Calculated properties

Task: estimate the SevenNet-l3i5 (machine-learned potential) result for hexagonal CsAlSiO4 [No. 173] (remark: without LO-TO splitting).
Answer: highest phonon wavenumber at q = 0 (without LO–TO splitting) 1050 cm^-1

Task: estimate the PBEsol result for SnGePb6 [P-42m] (remark: without LO-TO splitting).
Answer: highest phonon wavenumber at q = 0 (without LO–TO splitting) 158 cm^-1

Q: What does PBEsol give for C3Si5 [Amm2] (remark: without LO-TO splitting)?
A: The highest phonon wavenumber at q = 0 (without LO–TO splitting) is 846 cm^-1.

Q: What does PBEsol give for trigonal InGaAlP3 [No. 156] (+3% biaxial strain in the (0001) plane) (remark: without LO-TO splitting)?
A: The highest phonon wavenumber at q = 0 (without LO–TO splitting) is 423 cm^-1.

Q: What does r2SCAN give for hexagonal LaPd2Si3 [No. 191] (remark: without LO-TO splitting)?
A: The highest phonon wavenumber at q = 0 (without LO–TO splitting) is 332 cm^-1.

Q: What does PBE give for MgZnF4 [Cmmm] (+1.5% shear strain between [010] and [001]) (remark: without LO-TO splitting)?
A: The highest phonon wavenumber at q = 0 (without LO–TO splitting) is 492 cm^-1.

Q: What does MACE-MPA-0 (machine-learned potential) give for rhombohedral Mg2BiBr [No. 166] (remark: without LO-TO splitting)?
A: The highest phonon wavenumber at q = 0 (without LO–TO splitting) is 192 cm^-1.

Task: estimate the LDA result for rhombohedral GeC [No. 166] (remark: without LO-TO splitting).
Answer: highest phonon wavenumber at q = 0 (without LO–TO splitting) 971 cm^-1

Q: What does PBEsol give for hexagonal MoSb [No. 187] (remark: without LO-TO splitting)?
A: The highest phonon wavenumber at q = 0 (without LO–TO splitting) is 258 cm^-1.

Task: estimate the MACE-MPA-0 (machine-learned potential) result for cubic Ni2AgGe [No. 225] (remark: without LO-TO splitting).
Answer: highest phonon wavenumber at q = 0 (without LO–TO splitting) 191 cm^-1

Task: estimate the SevenNet-0 (machine-learned potential) result for monoclinic ordered CdS0.5Se0.25Te0.25 [No. 8] (remark: without LO-TO splitting).
Answer: highest phonon wavenumber at q = 0 (without LO–TO splitting) 228 cm^-1

Task: estimate the PET-MAD-S 1.6 (machine-learned potential) result for cubic KNbO3 [No. 221] (remark: without LO-TO splitting).
Answer: highest phonon wavenumber at q = 0 (without LO–TO splitting) 445 cm^-1
Experimentally, it has a highest zone-centre phonon of 826 cm⁻¹ (cubic, 710 K, LO3 mode, IR reflectance).

Task: estimate the SevenNet-l3i5 (machine-learned potential) result for Ba2TiPbO6 [P4/mmm] (remark: without LO-TO splitting).
Answer: highest phonon wavenumber at q = 0 (without LO–TO splitting) 628 cm^-1

Q: What does PET-OMat-S (machine-learned potential) give for tetragonal Hf3Ag3Sn2 [No. 99] (remark: without LO-TO splitting)?
A: The highest phonon wavenumber at q = 0 (without LO–TO splitting) is 157 cm^-1.

Task: estimate the PBEsol result for α-PbO2-type SnO2 [Pbcn] (remark: without LO-TO splitting).
Answer: highest phonon wavenumber at q = 0 (without LO–TO splitting) 713 cm^-1
Measurements on SnO2 (rutile, P42/mnm) find a highest zone-centre phonon of 777 cm⁻¹ (single crystal, B2g mode).

Task: estimate the PBEsol result for vacancy-ordered double perovskite Cs2PdBr6 (remark: without LO-TO splitting).
Answer: highest phonon wavenumber at q = 0 (without LO–TO splitting) 256 cm^-1
In the lab, it shows a highest zone-centre phonon of 255 cm⁻¹ (powder, far-infrared ATR peak).

Q: What does PBEsol give for MgHgO2 [P3m1] (remark: without LO-TO splitting)?
A: The highest phonon wavenumber at q = 0 (without LO–TO splitting) is 563 cm^-1.

Q: What does SevenNet-l3i5 (machine-learned potential) give for tetragonal Pb2HfNbO6 [No. 99] (remark: without LO-TO splitting)?
A: The highest phonon wavenumber at q = 0 (without LO–TO splitting) is 672 cm^-1.

Q: What does PET-OMat-S (machine-learned potential) give for rhombohedral La2Ag17 [No. 166] (remark: without LO-TO splitting)?
A: The highest phonon wavenumber at q = 0 (without LO–TO splitting) is 198 cm^-1.

Task: estimate the PBE result for Nowotny–Juza LiZnP (+1% biaxial strain in the (001) plane) (remark: without LO-TO splitting).
Answer: highest phonon wavenumber at q = 0 (without LO–TO splitting) 355 cm^-1
As measured, unstrained LiZnP (F-43m) has a highest zone-centre phonon of 363 cm⁻¹ (Raman scattering).

Task: estimate the PET-MAD-S 1.6 (machine-learned potential) result for Ge2SiC [Pmm2] (+2% uniaxial strain along [010]) (remark: doubtful: it relaxed to a cell whose proportions differ from the given one's by over 8%; without LO-TO splitting).
Answer: highest phonon wavenumber at q = 0 (without LO–TO splitting) 667 cm^-1

Task: estimate the PET-OMAD-S (machine-learned potential) result for tetragonal NbN [No. 109] (remark: without LO-TO splitting).
Answer: highest phonon wavenumber at q = 0 (without LO–TO splitting) 531 cm^-1

Q: What does EAM (force field) give for tetrataenite (FeNi) (-2% uniaxial strain along [110]) (remark: without LO-TO splitting)?
A: The highest phonon wavenumber at q = 0 (without LO–TO splitting) is 501 cm^-1.

Task: estimate the PBE result for Al3PAsSb [P3m1] (remark: without LO-TO splitting).
Answer: highest phonon wavenumber at q = 0 (without LO–TO splitting) 407 cm^-1